NiSi [P6$_3$/mmc]
functional: PBE
remark: doubtful
energy relative to the P213 phase: 1.73 meV atom⁻¹

h-BN [P6$_3$/mmc], +2.4% isotropic strain within the (0001) plane
functional: GW (G0W0@PBE)
calculated min. direct gap: 4.832 eV
experiment: BN (hexagonal layered, P63/mmc): smallest direct gap = 6.36 eV (film, 300 K, photocurrent excitation spectroscopy)

Be3ZnO4 [I-42m], +1% biaxial strain in the (001) plane
functional: PBE0@PBE
calculated min. direct gap: 7.031 eV

Pt$_2$GaBi [Pmmn], -2% isotropic strain within the (001) plane
functional: PBEsol
volume per atom: 19.3 Å³ per atom

WC-type TaAs
functional: PBE
volume per atom: 17.8 Å³ per atom

ScCu$_2$PS$_2$ [I4/mmm], uniaxial strain ε = -3% along [100]
functional: PET-OMAD-S (machine-learned potential)
elastic strain energy: 4.854 meV atom⁻¹
uniaxial stress (tension positive): -2.886 GPa

PbGe [F$\bar{4}$3m], P = 4.5 GPa
functional: LDA
remark: doubtful: it includes the strain energy of another functional's geometry
enthalpy per atom referenced to the NiAs-type polymorph: 130.0 meV atom⁻¹

hexagonal La$_2$O$_3$ [P$\bar{3}$m1]
functional: GW (G0W0@PBE)
calculated band-gap energy: 5.66 eV
experiment: band gap = 5.4 eV

HfNb$_2$N$_3$ [P$\bar{3}$m1], P = 2.5 GPa
functional: r²SCAN
ΔV/V$_0$: -0.799 %

Y2ScGaN4 [P2/m]
functional: PET-OMAD-S+D3(BJ) (machine-learned potential)
volume per atom: 12.1 Å³ per atom

BaSrTi2O6 [Pmm2]
functional: rigid-ion Morse (force field)
remark: doubtful
volume per atom: 12.4 Å³ per atom

CuPt-ordered Ga2AsSb [R3m]
functional: PBE
heat of formation: -0.22 eV/atom

Al$_3$P$_2$As [P3m1]
functional: r2SCAN+D3(BJ)
volume per atom: 21.0 Å³ per atom

Ba$_2$OCl$_2$ [Ibam]
functional: LDA
softest optical mode frequency at q = 0 (negative if unstable): 73.21 cm-1

AgCuAu$_2$Sn$_2$ [Immm], +2% isotropic strain within the (010) plane
functional: PBE
remark: doubtful
elastic strain energy: 3.506 meV atom⁻¹

GaAl$_2$As$_3$ [I$\bar{4}$m2]
functional: PBE
remark: doubtful
direction-averaged optical dielectric constant: 11.08

PtTe [R$\bar{3}$m]
functional: PBE+D3(BJ)
volume per atom: 22.3 Å³ per atom
experiment: volume = 22.65 Å³/atom (diffraction)

Ga$_6$P$_4$SbAs [Pm], -1.2% isotropic strain within the (001) plane
functional: GFN1-xTB (tight binding)
elastic strain energy: 3.025 meV atom⁻¹
average in-plane stress (σ$_{xx}$ + σ$_{yy}$)/2 (tensile > 0): -1.740 GPa

Fe$_6$PdPt [P4/mmm]
functional: EAM (force field)
remark: without LO-TO splitting
highest optical phonon frequency at Γ: 254 cm-1

Ge$_2$N$_2$O [Cmc2$_1$], uniaxial strain ε = -1.5% along [001]
functional: r²SCAN
lattice parameter a: 9.365 Å
lattice parameter b: 5.784 Å
c-axis lattice parameter: 5.053 Å
mass density: 4.592 g/cm3
average distance from each atom to its closest neighbor: 1.784 Å
shortest N–neighbor distance in the first coordination shell: 1.816 Å
experiment: Ge2N2O (Cmc21): a = 9.312, b = 5.755, c = 5.105 Å (time-of-flight neutron diffraction, on the paper's own axes)

InScZnO$_4$ [R3m], uniaxial strain ε = +2% along [11$\bar{2}$0]
functional: LDA
lattice parameter a: 3.359 Å
c-axis lattice parameter: 26.00 Å
mass density: 5.583 g/cm3
average distance from each atom to its closest neighbor: 2.007 Å
shortest Sc–neighbor distance in the first coordination shell: 1.951 Å
first-shell Sc bond distance (max.): 2.111 Å

WGeSi [I4mm], +0.75% isotropic strain within the (100) plane
functional: PBEsol
volume per atom: 14.3 Å³ per atom

FeNi [Pm$\bar{3}$m]
functional: PBEsol
mass density: 8.625 g/cm3
average distance from each atom to its closest neighbor: 2.428 Å
lattice parameter a: 2.804 Å
average Ni-site bond length (8 nearest neighbors): 2.428 Å
experiment: FeNi (tetrataenite, P4/mmm): density = 8.275 g/cm³ (calculated from cell)

PbZnSSe [Amm2]
functional: rev-vdW-DF2
volume per atom: 23.6 Å³ per atom

VTaNb$_2$N$_4$ [R$\bar{3}$m]
functional: MACE-MPA-0 (machine-learned potential)
heat of formation: -0.94 eV/atom

GaSe, two-dimensional crystal, in the GaTe lattice
functional: HSE06+D3(BJ)
VBM depth below vacuum: 6.06 eV

YSc3In3N7 [I4mm], +3.6% shear strain between [110] and [001]
functional: PBE
average distance from each atom to its closest neighbor: 2.273 Å
shortest In–neighbor distance in the first coordination shell: 2.313 Å
first-shell In bond distance (max.): 2.367 Å

VRuNb$_2$O$_8$ [Immm], -2% isotropic strain within the (001) plane
functional: PBEsol
remark: doubtful
first-shell Ru bond distance (max.): 1.996 Å
lattice strain perpendicular to the (001) planes: 0.914 %

beta-Ag$_2$Te [P2$_1$/c]
functional: LDA
volume per atom: 21.5 Å³ per atom
experiment: volume = 22.61 Å³/atom (diffraction)

NdCrO3 [Pm-3m]
functional: rigid-ion Morse (force field)
remark: not the ground state
volume per atom: 12.3 Å³ per atom
experiment: volume = 11.77 Å³/atom (diffraction)

rutile TiO$_2$ [P4$_2$/mnm], +3.6% isotropic strain within the (001) plane
functional: PBEsol
volume per atom: 10.9 Å³ per atom
experiment: unstrained TiO2 (P42/mnm): volume = 10.41 Å³/atom (diffraction)

CuF2, sheet, on the lattice of AgF2
functional: PBE+U
net magnetization: 0.33 Bohr magnetons per atom